{"compound": "triclinic AgBi₂F₁₂", "space_group": "P1̄", "method": "r2SCAN+rVV10", "dE_g/dP [meV/GPa]": -41.0, "calculated volumetric deformation potential of the energy gap [eV]": 0.95, "calculated direct band gap deformation potential ∂Eg,dir/∂ln V [eV]": 0.56, "normalized volume derivative of the magnetic moment, (V/M)(dM/dV)": -0.06, "inverse volume compressibility [GPa]": 23.2}
{"compound": "triclinic AuSeO₃", "space_group": "P1̄", "method": "r2SCAN+rVV10", "dE_g/dP [meV/GPa]": -149, "calculated volumetric deformation potential of the energy gap [eV]": 3.52, "calculated direct band gap deformation potential ∂Eg,dir/∂ln V [eV]": 3.02, "inverse volume compressibility [GPa]": 23.6}
{"compound": "TiGeO4", "space_group": "Cmmm", "method": "DFT (r2SCAN)", "dE_g/dP [meV/GPa]": 6.9, "calculated volumetric deformation potential of the energy gap [eV]": -1.64, "calculated direct band gap deformation potential ∂Eg,dir/∂ln V [eV]": -1.64, "inverse volume compressibility [GPa]": 236}
{"compound": "cubic RbVF₃", "space_group": "Pm3̄m", "method": "r2SCAN+U", "dE_g/dP [meV/GPa]": 22.4, "calculated volumetric deformation potential of the energy gap [eV]": -1.68, "calculated direct band gap deformation potential ∂Eg,dir/∂ln V [eV]": -2.23, "normalized volume derivative of the magnetic moment, (V/M)(dM/dV)": 0.08, "inverse volume compressibility [GPa]": 75.1}
{"compound": "M-LiTa₃O₈", "method": "DFT (r2SCAN)", "dE_g/dP [meV/GPa]": 8.5, "calculated volumetric deformation potential of the energy gap [eV]": -1.01, "calculated direct band gap deformation potential ∂Eg,dir/∂ln V [eV]": -1.05, "inverse volume compressibility [GPa]": 119}
{"compound": "monoclinic BaTiGeO₅", "space_group": "C2/c", "method": "DFT (r2SCAN)", "dE_g/dP [meV/GPa]": 32.9, "calculated volumetric deformation potential of the energy gap [eV]": -4.12, "inverse volume compressibility [GPa]": 125}
{"compound": "AuAsSe", "space_group": "P21/c", "method": "r2SCAN+rVV10", "dE_g/dP [meV/GPa]": -46.2, "calculated volumetric deformation potential of the energy gap [eV]": 1.44, "calculated direct band gap deformation potential ∂Eg,dir/∂ln V [eV]": 1.06, "inverse volume compressibility [GPa]": 31.2}
{"compound": "cubic Er₂MgSe₄", "space_group": "Fd3̄m", "method": "r2SCAN+rVV10", "remark": "4f levels left out", "dE_g/dP [meV/GPa]": -26.3, "calculated volumetric deformation potential of the energy gap [eV]": 1.59, "calculated direct band gap deformation potential ∂Eg,dir/∂ln V [eV]": 1.59, "inverse volume compressibility [GPa]": 60.6}
{"compound": "MnIn(BO3)2", "space_group": "P-1", "method": "r2SCAN+U", "dE_g/dP [meV/GPa]": -2.2, "calculated volumetric deformation potential of the energy gap [eV]": 0.34, "calculated direct band gap deformation potential ∂Eg,dir/∂ln V [eV]": 0.30, "normalized volume derivative of the magnetic moment, (V/M)(dM/dV)": 0.29, "inverse volume compressibility [GPa]": 157}
{"compound": "monoclinic KCrO₃Cl", "space_group": "P2₁/c", "method": "DFT (r2SCAN)", "dE_g/dP [meV/GPa]": -27.9, "calculated volumetric deformation potential of the energy gap [eV]": 0.42, "calculated direct band gap deformation potential ∂Eg,dir/∂ln V [eV]": 0.49, "inverse volume compressibility [GPa]": 14.9}
{"compound": "Ru2ZrSi", "space_group": "Fm-3m", "method": "DFT (r2SCAN)", "dE_g/dP [meV/GPa]": 6.1, "calculated volumetric deformation potential of the energy gap [eV]": -1.44, "calculated direct band gap deformation potential ∂Eg,dir/∂ln V [eV]": -1.62, "inverse volume compressibility [GPa]": 236}
{"compound": "hexagonal Nd₃AgSiSe₇", "space_group": "P6₃", "method": "r2SCAN+rVV10", "remark": "4f levels left out", "dE_g/dP [meV/GPa]": -24.2, "calculated volumetric deformation potential of the energy gap [eV]": 1.53, "calculated direct band gap deformation potential ∂Eg,dir/∂ln V [eV]": 0.83, "inverse volume compressibility [GPa]": 63.4}
{"compound": "triclinic Co₂B₂O₅", "space_group": "P1̄", "method": "r2SCAN+U", "dE_g/dP [meV/GPa]": -0.9, "calculated volumetric deformation potential of the energy gap [eV]": 0.12, "calculated direct band gap deformation potential ∂Eg,dir/∂ln V [eV]": -0.38, "normalized volume derivative of the magnetic moment, (V/M)(dM/dV)": 0.02, "inverse volume compressibility [GPa]": 131}
{"compound": "LuBi2O4I", "space_group": "P4/mmm", "method": "DFT (r2SCAN)", "dE_g/dP [meV/GPa]": 108, "calculated volumetric deformation potential of the energy gap [eV]": -7.35, "inverse volume compressibility [GPa]": 68.3}
{"compound": "triclinic SrCaCo(PO₄)₂", "space_group": "P1̄", "method": "r2SCAN+U", "dE_g/dP [meV/GPa]": -9.8, "calculated volumetric deformation potential of the energy gap [eV]": 0.80, "calculated direct band gap deformation potential ∂Eg,dir/∂ln V [eV]": 0.84, "normalized volume derivative of the magnetic moment, (V/M)(dM/dV)": 0.00, "inverse volume compressibility [GPa]": 81.9}
{"compound": "PbIBr", "space_group": "Pnma", "method": "r2SCAN+rVV10", "dE_g/dP [meV/GPa]": -89.2, "calculated volumetric deformation potential of the energy gap [eV]": 1.68, "inverse volume compressibility [GPa]": 18.8}
{"compound": "triclinic CoTe₆O₁₃", "space_group": "P1̄", "method": "r2SCAN+U", "dE_g/dP [meV/GPa]": -1.6, "calculated volumetric deformation potential of the energy gap [eV]": 0.08, "calculated direct band gap deformation potential ∂Eg,dir/∂ln V [eV]": 0.18, "normalized volume derivative of the magnetic moment, (V/M)(dM/dV)": 0.01, "inverse volume compressibility [GPa]": 48.1}
{"compound": "orthorhombic BiAlS₃", "space_group": "Ama2", "method": "r2SCAN+rVV10", "dE_g/dP [meV/GPa]": -72.2, "calculated volumetric deformation potential of the energy gap [eV]": 1.66, "calculated direct band gap deformation potential ∂Eg,dir/∂ln V [eV]": 4.58, "inverse volume compressibility [GPa]": 22.9}
{"compound": "hexagonal La₄MnOS₆", "space_group": "P6₃mc", "method": "DFT (r2SCAN)", "dE_g/dP [meV/GPa]": -40.1, "calculated volumetric deformation potential of the energy gap [eV]": 2.94, "calculated direct band gap deformation potential ∂Eg,dir/∂ln V [eV]": 2.87, "normalized volume derivative of the magnetic moment, (V/M)(dM/dV)": 0.15, "inverse volume compressibility [GPa]": 73.4}
{"compound": "monoclinic ZnScMo₃O₈", "space_group": "Cc", "method": "r2SCAN+U", "dE_g/dP [meV/GPa]": -2.2, "calculated volumetric deformation potential of the energy gap [eV]": 0.33, "calculated direct band gap deformation potential ∂Eg,dir/∂ln V [eV]": 0.27, "normalized volume derivative of the magnetic moment, (V/M)(dM/dV)": 0.45, "inverse volume compressibility [GPa]": 148}
{"compound": "orthorhombic YAlTiO₅", "space_group": "Pbam", "method": "DFT (r2SCAN)", "dE_g/dP [meV/GPa]": 7.1, "calculated volumetric deformation potential of the energy gap [eV]": -1.32, "calculated direct band gap deformation potential ∂Eg,dir/∂ln V [eV]": -0.42, "inverse volume compressibility [GPa]": 185}
{"compound": "orthorhombic AlTaO₄", "space_group": "Pbcn", "method": "DFT (r2SCAN)", "dE_g/dP [meV/GPa]": 12.8, "calculated volumetric deformation potential of the energy gap [eV]": -3.36, "calculated direct band gap deformation potential ∂Eg,dir/∂ln V [eV]": -2.96, "inverse volume compressibility [GPa]": 263}
{"compound": "cristobalite-type BAsO₄", "space_group": "I4̄", "method": "DFT (r2SCAN)", "dE_g/dP [meV/GPa]": 28.0, "calculated volumetric deformation potential of the energy gap [eV]": -1.56, "inverse volume compressibility [GPa]": 55.7, "lab value": "bulk modulus = 49 GPa (powder, high-pressure X-ray diffraction)"}
{"compound": "BeAlSiO4(OH)", "space_group": "P21/c", "method": "DFT (r2SCAN)", "dE_g/dP [meV/GPa]": 46.2, "calculated volumetric deformation potential of the energy gap [eV]": -7.22, "calculated direct band gap deformation potential ∂Eg,dir/∂ln V [eV]": -7.28, "inverse volume compressibility [GPa]": 156, "lab value": "bulk modulus = 159 GPa (euclase, single crystal, isothermal, pressure derivative assumed 4, static compression)"}